1. InSe: monolayer InSe with 3 S added and 1 Se removed, structure 7b4e70: our DFT code (PBEsol) energy from the start 0.12 eV
2. GeSi7C8 [Pm, #6]: DFT (r2SCAN) density 3.60 g/cm³, cohesive energy 6.30 eV/atom
3. Si–CH2–Si(NH) dimer functionalized with H2N– (left) and –OH (right) at +1.5% applied strain: DFT-PBE strain and crowding energy 1.22 eV per dimer
4. LaInS2 [R-3m, #166]: r²SCAN+rVV10 formation energy -1.62 eV per atom
5. Sr2Pd2Cd(010) surface [Immm, #71]: DFT (r2SCAN) surface energy 0.75 J/m²
6. MoS2: monolayer MoS2 with 1 Mo and 3 Si added, structure 06b8e2: our DFT code (PBEsol) energy from the start -2.61 eV
7. Mg3Ti2O5(10-11) surface [P-3m1, #164]: DFT (r2SCAN) (remark: may be polar) surface energy 1.58 J/m²
8. AlSb–AlAs alloy (10% AlAs) with Si and Te doping concentrations of 10^19.78 and 10^19.5 cm⁻³, respectively, grown at 900 °C with anion share 0: VASP (PBEsol) log10 of the holes per cm³ 19.45, log10 of the solubility per cm³ 19.94, supersaturation -0.0938 eV
9. HfZrO2 [Cm]: DFT (r2SCAN) shear modulus 132 GPa, Young's modulus 329 GPa
10. Er3Cu4Sn4 [Immm, #71]: DFT (r2SCAN) (remark: 4f levels left out) theoretical band gap 0.00 eV
11. PbMg2I6 [P-3m1, #164]: DFT (r2SCAN) electronic permittivity 4.58
12. 20 µm, 7 × 10¹⁵ cm⁻³ doped 4H-B4AsP3 epilayer: DFT-PBEsol energy above the binaries 16.4 meV per atom
13. inverse perovskite Ba3PbO [Pm-3m]: DFT (r2SCAN) volume 33.1 Å³ per atom [experimental value: volume 32.54 Å³/atom (diffraction)]
14. CsRbBa2F6 [Cmcm, #63]: DFT (r2SCAN) density 4.73 g/cm³, cohesive energy 4.65 eV/atom
15. Si: the Si(001) surface with 1 B, 1 C, 1 Si and 1 H added, structure 48961c: our DFT code (PBEsol) energy from the start -1.67 eV
16. GeS3Cl(0001) surface [R32, #155]: r²SCAN+D4 ionization potential 6.29 eV